rock-salt strontium selenide by r²SCAN => calculated energy gap 2.65 eV; vs measured: band gap 3.81 eV (NaCl type, single crystal, 2 K, indirect, X conduction band to Γ valence band)
SrAl2PbO6 (I-42m) by GGA-PBE (remark: doubtful: the gap is so narrow that the bands may be crossed or inverted) => calculated energy gap 0.02 eV
ordered PbS0.5Se0.5 (#38) by rev-vdW-DF2 => calculated energy gap 0.70 eV; vs measured: PbS0.5Se0.5 (alloy, Fm-3m): band gap 0.33 eV (300 K)
CuPt-ordered Ga2PAs (R3m) by RPBE => calculated energy gap 0.59 eV; vs measured: Ga2PAs (alloy, F-43m): band gap 2.0 eV (300 K)